We ran r²SCAN on the N_O defect (site 2 of 4) in MgCdS2O8 [Amm2, no. 38] (12.5% N doping) and found that its lattice constant a is 6.624 Å, its lattice constant b is 6.676 Å, its lattice constant c is 6.336 Å, its mean distance from the doped site to its nearest neighbour is 1.574 Å and its change in volume per atom is -0.668 %.
When NbTi3O8 [Pmm2] is calculated with r²SCAN, the lattice constant a is 3.858 Å, the lattice constant b is 6.075 Å and the lattice constant c is 8.947 Å.
When Ga substituting for Hg in CdHgZnTe3 [P3m1] (under -2.4% of biaxial strain in the (0001) plane (on the ordered crystal's own axes), 1 in 4) is calculated with PBEsol, the lattice constant a is 4.386 Å, the lattice constant c is 11.24 Å, the mean distance from the doped site to its 4 nearest neighbours is 2.678 Å and the change in volume per atom is 0.125 %.
We ran PBEsol on In substituting for Ag in AgCuAl2 [P-6m2] (25% In) and found that its lattice constant a is 2.891 Å, its lattice constant c is 8.514 Å, its mean distance from the doped site to its 12 nearest neighbours is 2.909 Å and its change in volume per atom is 4.482 %.
We ran PBE on Ba2Te3 [I41md] and found that its lattice constant a is 6.592 Å, its lattice constant c is 18.17 Å, its density is 5.530 g/cm³, its mean distance to the nearest neighbour is 3.186 Å and its shortest distance between two atoms is 2.821 Å.
We ran r²SCAN on the S_Sb defect (site 6 of 6) in In2Ga3AlSb6 [P3m1, no. 156] (1 out of 18) and found that its lattice constant a is 4.455 Å, its lattice constant c is 21.56 Å, its mean distance from the doped site to its 4 nearest neighbours is 2.583 Å and its change in volume per atom is -0.479 %.
We ran PBE on the C_N defect (next to 3 Si) in Hf3Si3N8 [R3, no. 146] (12.5% C doping) and found that its lattice constant a is 9.406 Å, its lattice constant c is 6.685 Å, its mean distance from the doped site to its 3 nearest neighbours is 1.909 Å and its change in volume per atom is 2.258 %.
We ran PBE on WMoC2 [P-3m1] and found that its lattice constant a is 2.920 Å, its lattice constant c is 5.732 Å, its density is 11.92 g/cm³, its mean distance to the nearest neighbour is 2.211 Å and its shortest distance between two atoms is 2.210 Å.
When the As_S defect (7-fold site) in Cs2S3 [Cmc21, no. 36] (16.7% As doping) is calculated with PBEsol, the lattice constant a is 7.677 Å, the lattice constant b is 11.26 Å, the mean distance from the doped site to its nearest neighbour is 2.190 Å and the change in volume per atom is 5.115 %.
We ran PBEsol on CdZnSeTe [R3m, no. 160] and found that its lattice constant a is 4.289 Å, its lattice constant c is 20.98 Å, its density is 5.728 g/cm³, its mean distance to the nearest neighbour is 2.533 Å and its mean distance from Te to its 4 nearest neighbours is 2.666 Å.
When the Nb_W defect in WMoS2Se2 [P3m1, no. 156] (1 out of 4) is calculated with PBE+D3(BJ), the lattice constant a is 3.245 Å, the lattice constant c is 12.23 Å, the mean distance from the doped site to its 6 nearest neighbours is 2.498 Å and the change in volume per atom is -0.649 %.
When Co2NiCu [C2/m, no. 12] is calculated with PBEsol, the lattice constant a is 4.248 Å, the lattice constant b is 2.451 Å, the lattice constant c is 8.278 Å, the density is 9.388 g/cm³, the mean distance to the nearest neighbour is 2.445 Å and the mean distance from Ni to its 12 nearest neighbours is 2.448 Å.
We ran PBEsol on B2 ScAg [Pm-3m, no. 221] and found that its lattice constant a is 3.381 Å, its density is 6.566 g/cm³, its mean distance to the nearest neighbour is 2.928 Å and its shortest distance between two atoms is 2.928 Å. Experimentally, it has a = 3.412 Å (CsCl type, 298 K).
We ran PBEsol on Zn substituting for Al in A15 Nb3Al [Pm-3n] (12.5% Zn) and found that its lattice constant a is 5.135 Å, its mean distance from the doped site to its 12 nearest neighbours is 2.876 Å and its change in volume per atom is -0.221 %.
When the Al_Ga defect in In3GaTeSe3 [P3m1, no. 156] (1 out of 4) is calculated with PBE+D3(BJ), the lattice constant a is 4.033 Å, the lattice constant c is 16.57 Å, the mean distance from the doped site to its 4 nearest neighbours is 2.541 Å and the change in volume per atom is -0.055 %.
When CuHFCl [R3m, no. 160] is calculated with PBE+D3(BJ), the lattice constant a is 3.853 Å, the lattice constant c is 16.27 Å, the density is 2.834 g/cm³, the mean distance to the nearest neighbour is 1.550 Å and the mean spacing of the layers is 5.422 Å.
We ran r²SCAN on the W_Zr defect in C14 ZrOs2 (1 out of 12) and found that its lattice constant a is 5.185 Å, its lattice constant c is 8.560 Å, its mean distance from the doped site to its 16 nearest neighbours is 3.045 Å and its change in volume per atom is -0.761 %.
We ran PBE on Co5Ag2 [C2/m] and found that its lattice constant a is 4.573 Å, its lattice constant b is 2.635 Å, its lattice constant c is 15.19 Å, its density is 9.305 g/cm³, its mean distance to the nearest neighbour is 2.492 Å and its mean distance from Ag to its 12 nearest neighbours is 2.720 Å.
When CdHgZnS3 [P3m1, no. 156] (with +2% equibiaxial strain parallel to (0001) in the ordered crystal's frame) is calculated with PBE, the lattice constant a is 4.170 Å and the lattice constant c is 9.942 Å.
We ran PBE on a (110) film of Ta (about 9 Å thick) and found that its lattice constant a is 3.319 Å, its lattice constant b is 4.693 Å, its mean distance to the nearest neighbour is 2.789 Å and its height between the outermost atoms is 6.827 Å.
We ran PBEsol on the Sb_Zn defect (site 4 of 4) in BeZn4SeTe4 [Cm, no. 8] (1 out of 12) and found that its lattice constant a is 7.207 Å, its lattice constant b is 4.195 Å, its lattice constant c is 17.54 Å, its mean distance from the doped site to its 4 nearest neighbours is 2.993 Å and its change in volume per atom is 2.112 %.
We ran PBE on CaV2O6 [C2/m, no. 12] and found that its lattice constant a is 10.80 Å, its lattice constant b is 3.656 Å and its lattice constant c is 7.246 Å. In experiments on CaV2O6 (C2/m), a = 10.049, b = 3.671, c = 7.033 Å (powder XRD, on the paper's own axes).
We ran r²SCAN on the O_N defect (site 3 of 4) in ScIn5N6 [R3, no. 146] (1 out of 12) and found that its lattice constant a is 6.145 Å, its lattice constant c is 17.17 Å, its mean distance from the doped site to its 4 nearest neighbours is 2.215 Å and its change in volume per atom is 0.991 %.
When the Mo_Ta defect (next to 3 C) in Ta4CN [P-3m1, no. 164] (1 out of 16) is calculated with PBEsol, the lattice constant a is 3.092 Å, the lattice constant c is 9.663 Å, the mean distance from the doped site to its 3 nearest neighbours is 2.144 Å and the change in volume per atom is -0.571 %.
We ran PBE+D3(BJ) on the Cl_Se defect (site 1 of 3) in W2SSe3 [P3m1, no. 156] (1 out of 12) and found that its lattice constant a is 3.229 Å, its lattice constant c is 12.60 Å, its mean distance from the doped site to its 3 nearest neighbours is 2.483 Å and its change in volume per atom is -1.322 %.
When the F_O defect (site 1 of 10) in Ta3VO10 [Pm, no. 6] (5% F doping) is calculated with PBEsol, the lattice constant a is 3.845 Å, the lattice constant b is 3.854 Å, the lattice constant c is 12.69 Å, the mean distance from the doped site to its 2 nearest neighbours is 2.064 Å and the change in volume per atom is 0.811 %.
We ran PBEsol on the Zn_In defect in InSn [Pm-3m, no. 221] (1 out of 16) and found that its lattice constant a is 3.723 Å, its mean distance from the doped site to its 8 nearest neighbours is 2.989 Å and its change in volume per atom is -0.898 %.
We ran PBE on Al3SbAs2 [P3m1, no. 156] and found that its lattice constant a is 4.171 Å, its lattice constant c is 10.23 Å, its density is 3.797 g/cm³, its mean distance to the nearest neighbour is 2.515 Å and its shortest distance between two atoms is 2.484 Å.
We ran r2SCAN+rVV10 on BP [P63/mmc, no. 194] and found that its lattice constant a is 3.202 Å, its lattice constant c is 7.333 Å, its density is 2.131 g/cm³, its mean distance to the nearest neighbour is 1.849 Å and its mean spacing of the layers is 3.666 Å. As measured, BP (cubic, F-43m) has a density of 2.97 g/cm³.
We ran PBE on the Ag_Sn defect in NaCl-type SnSe (1 out of 16) and found that its lattice constant a is 6.013 Å, its mean distance from the doped site to its 6 nearest neighbours is 2.959 Å and its change in volume per atom is -1.025 %.
We ran PBEsol on the Mg_Cu defect (site 1 of 2) in Cu2InGaSe4 [I-4, no. 82] (1 out of 8) and found that its lattice constant a is 5.713 Å, its lattice constant c is 11.43 Å, its mean distance from the doped site to its 4 nearest neighbours is 2.570 Å and its change in volume per atom is 2.695 %.
When the Sn_In defect in cubic InN (1 out of 16) is calculated with PBEsol, the lattice constant a is 4.994 Å, the mean distance from the doped site to its 4 nearest neighbours is 2.096 Å and the change in volume per atom is 0.286 %.